When Fe3Pt (Pm-3m) at ambient pressure is measured, the volume is 14.49 Å³/atom (diffraction). Within MACE-MPA-0 (machine-learned potential), L12 Fe3Pt (under 3 GPa pressure) is found to have a cell volume per atom of 12.9 Å^3/atom.
Within PBE, Ti4Al2CN (P-3m1, #164) (-1% (0001) biaxial strain) is found to have a cell volume per atom of 13.4 Å^3/atom.
SnTiSSe3 (P3m1, #156) was studied in PBE+D3(BJ), where its cell volume per atom equals 22.4 Å^3/atom.
LaRu2Ge2 (I4/mmm, #139) (+2% (110) biaxial strain) was studied in PBE, where its cell volume per atom equals 19.8 Å^3/atom.
In2Ga2SeTe3 (Fmm2) was studied in MACE-MPA-0 (machine-learned potential), where its cell volume per atom equals 30.5 Å^3/atom.
Within LDA, BeZnSeTe (Pmm2, #25) is found to have a cell volume per atom of 21.4 Å^3/atom.
Nb2W5 (C2/m, #12) (-1.5% (010) biaxial strain) was studied in PBE, where its cell volume per atom equals 16.4 Å^3/atom.
NbWO4 (Cmmm, #65) (-2.4% (001) biaxial strain) was studied in PET-MAD-S 1.6 (machine-learned potential), where its cell volume per atom equals 11.1 Å^3/atom.
Experimentally, CsCl (Fm-3m) has a volume of 43.24 Å³/atom (diffraction). Within PET-OMat-S (machine-learned potential), rock salt CsCl (Fm-3m, #225) is found to have a cell volume per atom of 44.4 Å^3/atom.
Within PBEsol, Zn2C (Fm-3m, #225) is found to have a cell volume per atom of 11.2 Å^3/atom.
Within PBEsol, TlInN2 (Cm, #8) is found to have a cell volume per atom of 16.3 Å^3/atom.
MoSeTe (P-6m2, #187) (+2.25% (0001) biaxial strain) was studied in LDA, where its cell volume per atom equals 22.9 Å^3/atom.